Sr4Ag2HgCd3V6O24 (space group P1), (010) surface | r2SCAN | surface energy: 0.43 J/m²
Cu₃AgNa₂O₆ (space group C2/m), temperature: 300 | r2SCAN+U | lattice thermal conductivity along c at 300 K by the Boltzmann equation in r2SCAN+U: 2.43 W/(m K)
Re₄TiN₃ (space group P6̄m2), gap: HSE06, wavelength: 365, period: 100, width: 27, height: 150 | r2SCAN, with independent particles | film's refractive index n at 365 nm: 3.93 | film's extinction coefficient k at 365 nm: 2.56
Fe2P-type Pd₂Ge | r2SCAN, for the best-conducting or the mean polarisation (remark: above a zero of ε1 at 1.05 eV that is too damped to count) | energy of the lowest plasmon for the best-conducting or the mean polarisation: 15.90 eV
Ga₂InNi₃ (space group P6/mmm), spin-orbit: if heavy | phonons alone in r2SCAN, at 300 K | phonon-limited resistivity at 300 K in r2SCAN, with any correction for spin-orbit coupling: 8.82 μΩ cm | mean free path of electrons at 300 K in r2SCAN, with any correction for spin-orbit coupling: 12.9 nm
Ti₃HfAlMg₃N₈ (space group R3̄m) | r2SCAN, from the Fermi surface | mean plasma frequency: 3.07 eV
DyLuO2S (space group P3m1) | HSE06 (remark: 4f levels left out) | calculated band gap: 4.18 eV
Ag₂Mg₅Sb₄ (space group P4̄2m) | r2SCAN with the gap of HSE06, with independent particles | film's extinction coefficient k at 365 nm: 2.42 | film's refractive index n at 365 nm: 4.52
Li₂SiO₃ (dilithium metasilicate) (space group Cmc2₁), temperature: 300 | Boltzmann equation in r2SCAN | mean lattice thermal conductivity in r2SCAN at 300 K: 13.3 W/(m K) | lattice thermal conductivity in its worst direction at 300 K by the Boltzmann equation in r2SCAN: 11.24 W/(m K) | ratio of the best direction's lattice thermal conductivity to the worst's at 300 K by the Boltzmann equation in r2SCAN: 1.41 | mean width of the phonons, as a share of their frequency, at 300 K by the Boltzmann equation in r2SCAN: 1.40 % | share of the lattice thermal conductivity that is tunnelling between modes at 300 K by the Boltzmann equation in r2SCAN: 4.00 %
Si₂Te₃ (silicon sesquitelluride) (space group C2), temperature: 600, bands: hse06, carriers: electrons, doping: 19 | strained cells' levels (r2SCAN, without spin-orbit coupling) | electrons' deformation potential: 1.2 eV
K2MoO4 (space group C2/m), (11-1) surface | r2SCAN+rVV10 | surface energy: 0.37 J/m²
MoLaO₃ (space group Cmcm) | r2SCAN+U | volume: 13.3 Å³ per atom
W₃Ta₂Si₁₀ (space group I4/mmm) | r2SCAN | volume: 13.8 Å³ per atom
Nb₇HfBaK₇O₂₄ (space group R3m) | r2SCAN | shear modulus: 69 GPa | Young's modulus: 176 GPa
(170)-oriented W₄Ta₃B₂ surface (space group Cmmm) | r2SCAN | work function: 4.97 eV
Mo₂Ti₃ScC₆ (space group R3̄m) | phonons alone in r2SCAN, at 300 K | mean free path of electrons at 300 K in r2SCAN: 3.6 nm
cubic barium zirconium oxide (space group Pm3̄m) | HSE06 | calculated band gap: 4.71 eV; vs expt.: band gap 5.0 eV (perovskite, powder, optical spectroscopy)
pyrochlore neodymium tin oxide | r2SCAN | shear modulus: 95 GPa | Young's modulus: 242 GPa
NiCaC (space group P4₂/mmc) | r2SCAN | density: 3.89 g/cm³ | energy above competing phases: 192 meV/atom | cohesive energy: 4.83 eV/atom
HfSn(BO3)2 (space group P-1) | r2SCAN | magnetic moment: 0.00 μB per atom
WBSe₃ (space group R3̄m) | r2SCAN+rVV10 | volume: 18.9 Å³ per atom
Ga₂PSe (space group R3m) | r2SCAN+rVV10 | magnetic moment: 0.00 μB per atom
Rb2PtSe2 (space group Immm), (110) surface | r2SCAN+rVV10 | surface energy: 0.36 J/m²
Sn₂Mg₆Ca₃Si₃ (space group P6₃/m) | HSE06 | calculated band gap: 0.47 eV